| Compound | Space group | Theory | Volume [Å³/atom] | observed |
|---|---|---|---|---|
| K10Zn4Ge4Se3S14 | R3m | HSE06 | 28.0 | - |
| Zn3Sb2Se6 | I-43m | r2SCAN | 29.1 | - |
| AuSbS2 | C2/c | r2SCAN | 27.3 | - |
| Tl2Si2O5 | Pbcn | r2SCAN | 16.8 | - |
| Y5Ni2Rh3 | R-3m | r2SCAN | 19.7 | - |
| ordered Hg0.25Zn0.75SiAs2 | P-4 | r2SCANh | 22.0 | - |
| Pb2Mn3O8 | P2_13 | r2SCAN | 13.3 | - |
| NaCaI3 | R-3 | r2SCAN | 39.7 | - |
| LiAg3Si2P4 | C2 | r2SCAN | 18.2 | - |
| PdPb | Pnma | r2SCAN | 21.3 | - |
| CaPd3Se4 | Pm-3n | r2SCAN | 21.4 | - |
| MoO3 | Pmc2_1 | r2SCAN+U | 13.6 | MoO3 (Pnma): volume 12.69 Å³/atom (diffraction) |
| Tl4BaSe7 | Pmn21 | r2SCAN+rVV10 | 30.4 | - |
| Ti8C4N3 | C2/m | r2SCAN | 10.4 | - |
| Ni2Ir2Pt | C2/m | r2SCAN | 13.1 | - |
| Ti3NbN4 | Cmmm | r2SCAN | 9.8 | - |
| Ga2Se5 | C2 | HSE06 | 29.9 | - |
| La2CuFeO6 | R-3 | HSE06 | 11.7 | - |
| CaPt2Be2 | I4/mmm | LDA | 14.7 | - |
| Hf3Te | Pm-3n | r2SCAN | 21.4 | - |
| ordered KGa0.5Al0.5Sn2 | Cc | r2SCAN | 29.4 | - |
| Na2VO2F | C2/m | r2SCAN+U | 10.8 | - |
| CuHgZnAlTe4 | I-4 | r2SCAN+rVV10 | 29.0 | - |
| W23Si44Bi8As2 | P4/mmm | r2SCAN | 15.7 | - |